Computed values

Sc3MnRu4 (P4/mmm, tetragonal) was studied in r²SCAN, where its volume equals 15.6 Å³/atom.

Ba2YTaS6 (Fm-3m, cubic) was studied in r2SCAN+rVV10, where its volume equals 25.5 Å³/atom.

Within r²SCAN, Zr4Co7Ga6 (Im-3m) is found to have a volume of 14.7 Å³/atom.

Within r²SCAN, V3Ru (Fm-3m, cubic) is found to have a volume of 13.1 Å³/atom.

Ba2SnBiAs (P21/m) was studied in r2SCAN+rVV10, where its volume equals 39.3 Å³/atom.

Ba3SrCo4O12 (Pmm2, orthorhombic) was studied in r2SCAN+U, where its volume equals 12.9 Å³/atom.

NiPt3 (P4/mmm) was studied in r²SCAN, where its volume equals 14.2 Å³/atom.

Within r²SCAN, Hf4AlC2S (P-6m2, hexagonal) is found to have a volume of 15.7 Å³/atom.

La3AcCu2O8 (P4mm, tetragonal) was studied in r²SCAN, where its volume equals 14.7 Å³/atom.

Within r2SCAN+rVV10, Ba2BiSbTe5 (Cmc21) is found to have a volume of 37.4 Å³/atom.

Within r²SCAN, SrCaCu2Ga2 (P-3m1) is found to have a volume of 22.0 Å³/atom.

GdNiZn (P-62m) was studied in r²SCAN, where its volume equals 17.9 Å³/atom.

In the lab, K2S (Fm-3m) shows a volume of 33.65 Å³/atom (diffraction). Within r2SCAN+rVV10, K2S (Fm-3m) is found to have a volume of 33.2 Å³/atom.

Within r²SCAN, Y7AsS5 (Cmcm, orthorhombic) is found to have a volume of 22.3 Å³/atom.

Sc5Co2Bi (I4/mcm, tetragonal) was studied in r²SCAN, where its volume equals 20.7 Å³/atom.

Within r²SCAN, VWAsP (Pmn2_1, orthorhombic) is found to have a volume of 15.0 Å³/atom.

Within r²SCAN, Pd6Cu2Al (Fmmm, orthorhombic) is found to have a volume of 13.9 Å³/atom.

Within r²SCAN, Y4SiSeS2 (P2/m, monoclinic) is found to have a volume of 22.9 Å³/atom.

As measured, LiAg (Pm-3m) has a volume of 15.90 Å³/atom (diffraction). Within r²SCAN, CsCl-type LiAg (Pm-3m, cubic) is found to have a volume of 15.5 Å³/atom.

Zr2Ni3Ir3 (Pmmm, orthorhombic) was studied in r²SCAN, where its volume equals 14.3 Å³/atom.

Re2BrCl8 (C2/m, monoclinic) was studied in r2SCAN+rVV10, where its volume equals 26.5 Å³/atom.

Ba6PdPtAu (P-31c, trigonal) was studied in r²SCAN, where its volume equals 45.6 Å³/atom.

Cu2MnTiS4 (I-42m) was studied in r²SCAN, where its volume equals 19.2 Å³/atom.

Sr9In3O2 (P-3m1) was studied in r²SCAN, where its volume equals 31.6 Å³/atom.

Cs3LaHo2Se6 (C2/m, monoclinic) was studied in r2SCAN+rVV10, where its volume equals 32.9 Å³/atom.

NiMnI6 (C2/m, monoclinic) was studied in r2SCAN+U+rVV10, where its volume equals 33.5 Å³/atom.

MgPt2In2 (Pmmn) was studied in r²SCAN, where its volume equals 19.5 Å³/atom.

Within r²SCAN, BaMgBe2Cl8 (R-3, rhombohedral) is found to have a volume of 22.1 Å³/atom.

CuAmBr6 (C2/m) was studied in r2SCAN+rVV10, where its volume equals 29.9 Å³/atom.

Within r²SCAN, LiIrCdH6 (F-43m) is found to have a volume of 8.7 Å³/atom.

CsCo2RhCl8 (R-3, rhombohedral) was studied in r2SCAN+U+rVV10, where its volume equals 24.6 Å³/atom.

Within r²SCAN, AgRuCl6 (R-3, rhombohedral) is found to have a volume of 23.3 Å³/atom.